DFT results

Crystal  Space group  System  Theory  Remark  Result  observed
ScHfIr2  C2/m  -  r2SCAN+SOC  -  calculated E$_{gap}$ 0.00 eV  -
Sn$_{2}$SeTe  Pmm2  -  PET-OMat-S (machine-learned potential)  -  E$_{f}$ -0.35 eV atom⁻¹  -
Ga2AsP  P-4m2  2 + 2 superlattice  PET-OMat-S (machine-learned potential)  -  V/N 22.3 Å3/atom  -
CsBaN3O6  R3  on the lattice of CsCaN3O6  r2SCAN+D4  -  static dielectric constant κ 5.9  -
Ga$_{4}$Se$_{3}$S  P6$_{3}$mc  +2.4% biaxial strain in the (0001) plane, other dimensions held  rVV10  without LO-TO splitting  top zone-centre optical mode 290 cm-1  unstrained Ga4Se3S (alloy, P-6m2): highest zone-centre phonon 324.9 cm⁻¹ (300 K, Raman scattering)
boron phosphide  P6$_{3}$/mmc  -  r2SCAN meta-GGA  -  E$_{f}$ 0.86 eV atom⁻¹  BP (phase not stated): formation enthalpy -27.6 kcal/mol (298 K, crystalline, fluorine bomb calorimetry)
MgPt2Ni  Cmmm  +4.5% shear strain between [010] and [100]  mBEEF  -  net magnetic moment μ 0.28 μ_B/atom  -
CuAl2-type diiron boride  -  -  DFT (PBEsol)  without LO-TO splitting  top zone-centre optical mode 584 cm-1  -